Sc$_{3}$AlIn$_{2}$N$_{6}$ [C2/m, #12] by PET-OMat-S (machine-learned potential) => volume 12 Å^3/atom
ordered MoSe$_{1.5}$Te$_{0.5}$ [P3m1, #156], N$_{\mathrm{Se}}$ (site 3 of 3), -1.5% (0001) epitaxial strain, dopant fraction 1/12 by DFT-LDA (remark: doubtful) => total spin magnetic moment of the cell 0.000 μ_B, maximum site-projected spin moment 0.000 μ_B
NbW2ReS8 (niobium tungsten rhenium sulfide) [Pmm2, No. 25] by r2SCAN+rVV10 => N(E) within ~0.4 eV of E$_{F}$ 0.324 states/eV per atom
ScMnAu$_{4}$ [C2/m, #12] by DFT (PBE) => minimum interatomic distance 2.800 Å
rock-salt lead(II) selenide [Fm$\bar{3}$m, #225], neutral V$_{\mathrm{Pb}}$, Se-rich case, periodic cell with 32 atoms by PET-OMat-S (machine-learned potential) => ΔE$_{f}$ 0.8 eV
cadmium telluride (CdTe), slab cut parallel to the (110) plane, thickness ≈ 9 Å, Se substituted for the outermost Te by DFT (PBE) => valence band maximum below the vacuum level 5.4 eV
ordered W$_{0.5}$Mo$_{0.5}$Se$_{2}$ [Pmma, #51], 2D sheet, 2-layer-thick film by r2SCAN+rVV10 => valence band maximum below the vacuum level 5.3 eV
MoPt$_{2}$Si$_{3}$ [Pmc2$_{1}$, #26], Zn$_{\mathrm{Si}}$ (next to 2 Mo, 4 Pt and 2 Si), site fraction 1/12 by DFT (PBE) => N(E) within ~0.4 eV of E$_{F}$ 0.217 states/eV per atom
Al2SeS [Pmn21], neutral Al vacancy (next to 1 Al and 3 S), 32-atom cell, from the pure elements by DFT (PBE) => ΔE$_{f}$ 2.9 eV
Pt$_{3}$CuAl$_{4}$ [R3, #146], Si$_{\mathrm{Al}}$ (next to 1 Cu and 6 Pt), site fraction 1/16 by DFT (PBEsol) => N(E) within ~0.4 eV of E$_{F}$ 0.250 states/eV per atom
LaIn$_{3}$ (111) surface [Pm$\bar{3}$m, #221], 8.3 Å thick layer by PET-OMAD-S (machine-learned potential) => γ$_{surf}$ 0.7 J m⁻²
ordered Cd$_{0.75}$Hg$_{0.25}$Te [P$\bar{4}$3m, #215] by DFT (PBEsol) => ρ$_{calc}$ 6.343 g/cm3, mean nearest-neighbor separation 2.813 Å, unit-cell parameter a 6.499 Å, Hg–neighbour distance averaged over the 4 closest atoms 2.821 Å, Cd–neighbour distance averaged over the 4 closest atoms 2.811 Å
RuOCl2 [Immm], sheet, 3 layers by PBE+D3(BJ) => workfunction 5.7 eV
B1 zinc(II) oxide, H$_{\mathrm{O}}$, x_H = 25% by HSE06+D3(BJ) (remark: doubtful) => total spin magnetic moment of the cell 0.341 μ_B, maximum site-projected spin moment 0.041 μ_B
FePtNi$_{2}$ [Pmmm, #47] by DFT (PBE) => unit-cell parameter a 2.641 Å, length of lattice vector b 3.564 Å, lattice parameter c 5.304 Å, ρ$_{calc}$ 12.25 g/cm3, mean nearest-neighbor separation 2.536 Å, minimum interatomic distance 2.486 Å
SnSiTe, sheet by DFT (PBEsol) => N(E) within ~0.4 eV of E$_{F}$ 0.434 states/eV per atom
NiPdPt$_{4}$Ge$_{3}$ [Pm, #6] by DFT (PBE) (remark: doubtful: the cell and its end members may not have kept one structure) => mixing enthalpy with respect to Amm2 Pd$_{2}$Pt$_{4}$Ge$_{3}$ and Amm2 Ni$_{2}$Pt$_{4}$Ge$_{3}$ 4.132 meV per atom
magnesium metatitanate (MgTiO$_{3}$) [C2/m, #12], (001) surface, 17.8 Å thick layer by DFT-LDA => valence band maximum below the vacuum level 8.4 eV
dhcp gold (0001) surface, 16.7 Å thick layer by rSCAN => N(E) within ~0.2 eV of E$_{F}$ 0.295 states/eV per atom
wurtzite GaN [P63mc], (10-10) surface, 5.5 Å film by HSE06@PBE => calculated direct band gap 3.165 eV; vs experiment: bulk GaN (wurtzite, P63mc): band gap = 3.4 eV (optical)
silicon (Si), (110) surface, 5.8 Å thick hydrogen-passivated film by HSE06@PBE => electron affinity (EA) 3.1 eV
Na$_{3}$ICl$_{2}$ [C2/c, #15] by SevenNet-0 (machine-learned potential) => G$_{H}$ 10.10 GPa, Young's modulus (Voigt–Reuss–Hill average) 25.55 GPa, maximum zone-centre vibrational frequency of the computational cell 186.9 cm⁻¹, mixing enthalpy with respect to Fm$\bar{3}$m NaCl and Fm$\bar{3}$m NaI 31.95 meV per atom, ν$_{VRH}$ 0.265, aggregate compressional wave velocity V$_{P}$ 3.396 km/s
molybdenum (Mo), (111) surface, 5.4 Å thick layer by DFT (PBEsol) => mean nearest-neighbor separation 2.510 Å, distance between the top and bottom atomic planes of the slab 3.939 Å, minimum interatomic distance 2.480 Å
Sc$_{2}$GaN$_{3}$ (10$\bar{1}$0) surface [P$\bar{3}$m1, #164], 8.1 Å thick layer by rev-vdW-DF2 (remark: doubtful: it includes the strain energy of another functional's geometry) => γ$_{surf}$ 3.0 J m⁻²
coesite (SiO2) [C2/c], Al substituting for Si (site 1 of 2), 1 in 8 by DFT (PBEsol) => total spin magnetic moment of the cell 1 μ_B, maximum site-projected spin moment 0.150 μ_B
elpasolite Rb$_{2}$KCrF$_{6}$ by DFT (PBEsol) => ρ$_{calc}$ 3.679 g/cm3, mean nearest-neighbor separation 2.209 Å, unit-cell parameter a 8.789 Å, Rb–neighbour distance averaged over the 12 closest atoms 3.121 Å; vs experiment: a = 8.817 Å (diffraction)
cesium strontium bromide (CsSrBr$_{3}$) [Pnma, #62] by DFT (PBEsol) => unit-cell parameter a 8.413 Å, length of lattice vector b 11.65 Å, lattice parameter c 8.076 Å, ρ$_{calc}$ 3.862 g/cm3, mean nearest-neighbor separation 3.119 Å, minimum interatomic distance 2.992 Å
ordered GaP$_{0.5}$As$_{0.25}$Sb$_{0.25}$ [R3m, #160], neutral V$_{\mathrm{Ga}}$ (next to 3 P and 1 Sb), simulation box of 32 atoms by DFT-LDA => calculated E$_{LUMO}$ − E$_{HOMO}$ 0.000 eV
3R-MoSSe [R3m], sheet, 1 layer by PBE+D3(BJ) (remark: doubtful) => valence band maximum below the vacuum level 5.2 eV
sodium hexafluoroarsenate (NaAsF$_{6}$) [Fm$\bar{3}$m, #225], (001) surface, 12.1 Å thick layer by HSE06 hybrid DFT => valence band maximum below the vacuum level 11.5 eV
nickel(II) oxide (NiO) [R$\bar{3}$m, #166], Cd$_{\mathrm{Ni}}$, site fraction 1/14 by DFT (PBE) (remark: doubtful: it includes the strain energy of another functional's geometry) => energy of substitution 0.0 eV
rubidium trisulfide (Rb$_{2}$S$_{3}$) [Cmc2$_{1}$, #36], (100) surface, 3.7 Å thick layer by DFT (PBEsol) => γ$_{surf}$ 0.3 J m⁻²